Simulation summary

Q: What does DD-r2SCANH give for SmCsGeSe₄ (space group P2₁2₁2₁) (on the r2SCAN+rVV10 structure) (remark: 4f levels left out)?
A: The calculated direct gap Eg^dir is 3.18 eV.
As measured, it has a band gap of 2.2 eV.